Ga4Pt2ZrHf (Amm2), P = 4 GPa by MACE-MPA-0 (machine-learned potential) => average volume per atom 16.5 Å³/atom
Hf2S (P-3m1) by LDA => average volume per atom 18.4 Å³/atom
VWGeSi3 (Cm) by SOGGA11 => average volume per atom 14.2 Å³/atom
InAlGaBP4 (Pm) by MS0 => average volume per atom 19.3 Å³/atom
MgTa2S6 (Imm2) by HSE06 => average volume per atom 21.6 Å³/atom
In4PAsSb2 (R3m) by r2SCAN => average volume per atom 31.1 Å³/atom
Zn3Hf (Pm-3m) by r2SCAN => average volume per atom 16.0 Å³/atom
AlMgBa (I4/mmm), under uniaxial strain of +1% in the [110] direction by HSEsol => average volume per atom 31.3 Å³/atom
Sc3AlO (Cmmm) by TM => average volume per atom 16.9 Å³/atom
ordered Ta2Si0.25Ge0.75 (P422) by HSE06 => average volume per atom 16.5 Å³/atom
SnCdNa2Se2S2 (C2) by r2SCAN => average volume per atom 28.5 Å³/atom
MoNbTiSi6 (P2) by r2SCAN+SOC => average volume per atom 13.9 Å³/atom
Si3CSn2 (Imm2), (100) biaxial strain, ε = -0.75% by HSE03 => average volume per atom 20.4 Å³/atom
Ga3In4P3As4 (R3m) by GAM => average volume per atom 26.3 Å³/atom
ZnSnTeO6 (P312) by SCAN+rVV10 => average volume per atom 11.6 Å³/atom
Al2GaNP2 (P3m1), (0001) biaxial strain, ε = +1% by r2SCAN => average volume per atom 17.2 Å³/atom
AlIn2Hf3 (P4/mmm) by HSE06 => average volume per atom 20.6 Å³/atom
L12 Pt3Ti by LDA => average volume per atom 14.6 Å³/atom; vs expt.: volume = 14.80 Å³/atom (diffraction)
BaSrLa4Ca2O10 (I422) by r2SCAN => average volume per atom 16.5 Å³/atom
HgTe (F-43m), +1% biaxial strain in the (110) plane by PBEsol+SOC => average volume per atom 34.8 Å³/atom; vs expt.: unstrained HgTe (F-43m): volume = 33.50 Å³/atom (diffraction)
Al4CS2O2 (Cmc21) by LDA => average volume per atom 16.0 Å³/atom
ZnMgP (C2/m) by HSE06 => average volume per atom 18.7 Å³/atom
Al2CaO4 (P21/m), under uniaxial strain of +1.2% in the [100] direction by r2SCAN-L => average volume per atom 10.4 Å³/atom; vs expt.: unstrained Al2CaO4 (P21/c): volume = 12.73 Å³/atom (diffraction)
Cu2PtHf (P4/mmm) by SevenNet-0 (machine-learned potential) => average volume per atom 15.6 Å³/atom